Calculated properties

According to PBEsol, PTaO4 (space group Cm) has an effective mass of electrons of 0.65 m₀. At the rev-vdW-DF2 level, Ga4AlAs4N (space group P1) (remark: doubtful: it includes the strain energy of another functional's geometry) shows a mixing enthalpy with respect to I4̄ Ga₄AlN₅ and I4̄ Ga₄AlAs₅ of 81.35 meV per atom. At the rMGGAC level, AgSnGaF6 (space group P312) (at 20 GPa) shows a calculated bandgap energy of 2.08 eV. According to r2SCAN, AlInGa4PAs5 (space group Pmm2) has a directionally averaged hole effective mass (harmonic mean) of 0.156 m₀, a highest phonon frequency at q = 0 for the cell used in the calculation of 361.8 cm⁻¹ and a mixing enthalpy with respect to Pmm2 In₂Ga₄PAs₅ and Pmm2 Al₂Ga₄PAs₅ of 5.789 meV per atom. At the HSE03 level, HfTiPt2W2 (space group Imm2) shows a near-Fermi-level density of states (DOS, window half-width ≈ 0.2 eV) of 0.721 states/eV per atom, a G_VRH of 83.18 GPa, a Young's modulus E in the Hill approximation of 222.2 GPa, a polycrystalline Poisson's ratio ν (Hill average) of 0.336, a longitudinal sound velocity vl (polycrystalline) of 4.597 km/s and a polycrystalline shear wave velocity of 2.287 km/s. At the r2SCAN level, Mg₂InGa (space group P4/mmm, #123) shows a near-Fermi-level density of states (DOS, window half-width ≈ 0.2 eV) of 0.357 states/eV per atom. At the HISS level, ScCu3Ga2O6 (space group P-3m1) shows a calculated bandgap energy of 3.37 eV. At the HSE06+D3 level, HHgCl3 (space group P-1) shows a cell length a of 4.069 Å, a length of lattice vector b of 7.612 Å, a c-axis lattice parameter of 9.314 Å, a density ρ of 3.761 g cm⁻³, an average distance from each atom to its closest neighbor of 1.904 Å and a shortest Cl nearest-neighbour distance of 1.287 Å. At the PBEsol level, RbNiAsF₆ (space group P3, #143) (remark: without LO-TO splitting) shows a highest-frequency Γ mode without LO–TO splitting of 477 cm⁻¹. According to OFR2, RbGeP (space group R3m, #160) has a directionally averaged hole effective mass (harmonic mean) of 0.304 m₀. At the HSE06 level, ZrMoZn₄ (space group F4̄3m, #216) (under biaxial strain of -0.5% in the (111) plane) shows a calculated bandgap energy of 0.00 eV. According to mBEEF, HfNb₅ (space group Cmmm, #65) has a V/N of 18.1 Å³ per atom. According to HSE03, Nb₄Rh₄Sn₃Sb (space group P4̄3m, #215) (under biaxial strain of -0.5% in the (111) plane) has a near-Fermi-level density of states (DOS, window half-width ≈ 0.4 eV) of 0.760 states/eV per atom, an energy relative to the unstrained structure of 0.821 meV per atom and a mean in-plane normal stress in the tension-positive convention of -1.380 GPa. At the r2SCAN level, LuInSe₂ (space group R3m, #160) shows a directionally averaged hole effective mass (harmonic mean) of 0.239 m₀. As measured, unstrained BeTe (zinc blende, F-43m) has a smallest direct gap of 4.1 eV (300 K, optical reflection). At the HISS+SOC level, BeTe (space group P4₂/mnm, #136) ([110] axis strained uniaxially by -1%) shows a calculated minimum vertical band gap of 2.789 eV. At the LDA level, CdAsS₂Br (space group C2/m, #12) (remark: without LO-TO splitting) shows a highest-frequency Γ mode without LO–TO splitting of 346 cm⁻¹. According to HSEsol+SOC, LaZnAsN (space group R3m, #160) has a V/N of 20.4 Å³ per atom. At the LDA level, MgCuAgSiSe₄ (space group I4̄, #82) shows a directionally averaged hole effective mass (harmonic mean) of 0.244 m₀ and a mixing enthalpy with respect to I4̄2m MgCu₂SiSe₄ and I4̄2m MgAg₂SiSe₄ of -0.748 meV per atom. In the lab, CaBe2N2 (I4/mcm) shows a volume of 10.64 Å³/atom (diffraction). At the LAK level, CaBe₂N₂ (space group I4/mcm, #140) shows a V/N of 10.6 Å³ per atom. Measurements on HfSe2 (P-3m1) find a smallest direct gap of 2.02 eV (1T, reflectivity). According to LDA (VWN), 1T-HfSe₂ has a calculated minimum vertical band gap of 1.317 eV. At the r2SCAN level, MoAlB₄ (space group P6/mmm, #191) ([11̄00] axis strained uniaxially by -0.8%) shows a lowest zone-center optical phonon frequency (negative if imaginary) of 141.6 cm⁻¹. According to HSE06, CuPdAs (space group P4/nmm, #129) (keeping the RhPdAs lattice) has a near-Fermi-level density of states (DOS, window half-width ≈ 0.2 eV) of 0.359 states/eV per atom. According to DD-r2SCANH, In₃Al₂P₄Sb (space group Imm2, #44) ([100] axis strained uniaxially by +0.8%) has a calculated minimum vertical band gap of 1.586 eV. At the r2SCAN level, LaGa₂Al₂ (space group Fmmm, #69) shows a V/N of 20.3 Å³ per atom. According to HSE06, TaWMo₄ (space group P3̄m1, #164) (remark: doubtful: it includes the strain energy of another functional's geometry) has a heat of formation of -0.08 eV per atom. At the HSEsol level, WMoVCrC₂ (space group P4mm, #99) shows a V/N of 10.6 Å³ per atom. According to r2SCAN, AgMgRhH₆ (space group F4̄3m, #216) has a V/N of 8.6 Å³ per atom. According to r2SCAN, KZnSO₄F (space group C2/c, #15) (remark: without LO-TO splitting) has a highest-frequency Γ mode without LO–TO splitting of 1138 cm⁻¹. At the r2SCAN level, KTaO₃ (space group Pm3̄m, #221) (under uniaxial strain of +1.5% in the [110] direction, other dimensions fixed) shows an energy relative to the unstrained structure of 3.054 meV per atom and a stress along the uniaxial loading direction (positive for tension) of 5.492 GPa. According to PBEsol, Ag3Cu (space group Pmm2) has a near-Fermi-level density of states (DOS, window half-width ≈ 0.2 eV) of 0.304 states/eV per atom, an average Fermi velocity of 11.24 10⁵ m/s, a G_VRH of 34.49 GPa, a Young's modulus E in the Hill approximation of 94.83 GPa, a directionally averaged bare plasma frequency of 8.667 eV and a bulk resistivity × MFP, directional mean of 8.125 10⁻¹⁶ Ω m². At the HLE16 level, RbBeAs (space group P-6m2) shows a mean electronic dielectric constant ε∞ of 5.544 and a directionally averaged long-wavelength refractive index of 2.354. At the r2SCAN level, Zr₂Ti₃VO₂ (space group Imm2, #44) shows a heat of formation of -1.46 eV per atom.